Computed values

compound; space group; case; expt.; functional; result
monoclinic BiO₂; No. 15; +3% biaxial strain in the (100) plane; unstrained BiO2 (C2/c): volume 13.98 Å³/atom (diffraction); r2SCAN meta-GGA; volume per atom 15.0 Å^3/atom
chalcopyrite MgSiP₂; No. 122; -0.5% uniaxial strain along [100]; unstrained MgSiP2 (I-42d): volume 20.65 Å³/atom (diffraction); DFT (PBEsol); volume per atom 20.7 Å^3/atom
cubic CrSi; No. 221; -; -; HSE06 hybrid DFT; "DOS near E_F (about ±0.2 eV) 0.356 states/eV per atom; spin polarisation near the Fermi level -69.98 %; maximum spin magnetic moment on a single atom 2.059 Bohr magnetons"
trigonal BeZn₂Se₂Te; No. 156; +2.25% biaxial strain in the (10-10) plane, other dimensions held; -; HSE06 hybrid DFT; m_e* 0.15 mₑ